Calculated properties

[DFT (PBE)] lithium calcium cadmium germanide (Li4CaCdGe2) (space group R-3m, No. 166), +1% (0001) biaxial strain: density of states within about 0.2 eV of the Fermi level = 0.241 states/eV per atom, energy relative to the unstrained cell = 0.742 meV/atom, mean in-plane stress, positive in tension = 0.729 GPa
[DFT (PBEsol)] NaCl-type HLi: static dielectric constant = 14 [measured: static permittivity 12.9 (table mostly at 300 K)]
[SevenNet-l3i5 (machine-learned potential)] copper selenide (CuSe) (space group Fm-3m, No. 225): formation energy = -0.1 eV per atom [measured: CuSe (P63/mmc): formation enthalpy -39.6 kJ/mol (at 298 K, by calorimetry)]
[DFT (PBEsol)] strontium bismuth oxide (Sr4Bi2O) (space group I4/mmm, No. 139) (remark: doubtful: it includes the strain energy of another functional's geometry): formation energy = -1.5 eV per atom
[DFT (PBEsol)] SiAl (space group Cmmm): volume = 15 Å³ per atom
[DFT (PBE)] Pb8Cd2S5Te5 (space group Cm) (remark: doubtful): hole mass (harmonic mean over directions) = 0.555 m_e
[Vashishta (force field)] alpha-cristobalite O2Si, -1.2% (001) biaxial strain: energy relative to the unstrained cell = 0.911 meV/atom, mean in-plane stress, positive in tension = -0.895 GPa
[DFT (PBEsol)] rubidium lanthanum sulfide (RbLaS2) (space group R-3m, No. 166), uniaxial strain ∥ [0001]: -0.8%: lattice constant a = 4.274 Å, lattice constant c = 22.45 Å, density = 4.046 g/cm³, mean distance to the nearest neighbour = 2.998 Å, shortest distance from Rb to its first shell of neighbours = 3.339 Å, longest distance from Rb to its first shell of neighbours = 3.339 Å [measured: unstrained RbLaS2 (R-3m): a = 4.296 Å (X-ray diffraction)]
[DFT (PBE)] cubic O2Zr, P = 2.5 GPa (remark: without LO-TO splitting): highest zone-center phonon frequency = 557 cm⁻¹ [measured: O2Zr (monoclinic, P21/c) at ambient pressure: highest zone-centre phonon 753 cm⁻¹ (powder, Raman spectroscopy)]
[DFT (r2SCAN)] cubic CsSnBr3 (space group Pm-3m), -1% biaxial strain in the (110) plane: volume = 39 Å³ per atom
[DFT (PBEsol)] PbSnGeTe4, sheet, -0.8% biaxial strain in its plane: density of states within about 0.2 eV of the Fermi level = 0.527 states/eV per atom, energy relative to the unstrained cell = 0.781 meV/atom, mean in-plane stress, positive in tension = -0.678 N/m
[PET-MAD-S 1.6 (machine-learned potential)] Sb2O5 (space group P21/c), +1.6% biaxial strain in the (100) plane: volume = 12 Å³ per atom [measured: unstrained Sb2O5 (C2/c): volume 11.37 Å³/atom (diffraction)]
[CHGNet 0.3.0 (machine-learned potential)] ordered Mg7Al0.5Ga0.5 (space group Amm2, No. 38): volume = 22 Å³ per atom
[CHGNet 0.3.0+D3(BJ) (machine-learned potential)] indium sulfide (InS) (space group P-6m2, No. 187): volume = 26 Å³ per atom [measured: InS (Pnnm): volume 23.29 Å³/atom (diffraction)]
[PET-OMat-S (machine-learned potential)] copper niobium oxide (CuNbO3) (space group R-3c, No. 167): volume = 11 Å³ per atom [measured: CuNbO3 (C2/m): volume 13.54 Å³/atom (diffraction)]
[DFT (r2SCAN)] Pb3ZrTi2O9 (space group Pmm2), -2% biaxial strain in the (100) plane: longest distance from Pb to its first shell of neighbours = 2.892 Å, strain normal to the (100) plane = 1.546 %